HoAu3 (Pmmn) was studied in r2SCAN, where its lattice parameter a equals 5.001 Å, its cell length b equals 6.136 Å and its unit-cell parameter c equals 5.089 Å. As measured, it has a = 4.966, b = 6.06, c = 5.086 Å (diffraction, on the paper's own axes).
Cu2SnS3 (Cc) was studied in PBE+D3, where its lattice parameter a equals 6.614 Å, its cell length b equals 11.457 Å, its unit-cell parameter c equals 6.640 Å and its unit cell parameter beta equals 109.71 deg. In experiments on it, a = 6.653, b = 11.537, c = 6.665 Å (single crystal, single-crystal X-ray diffraction, on the paper's own axes).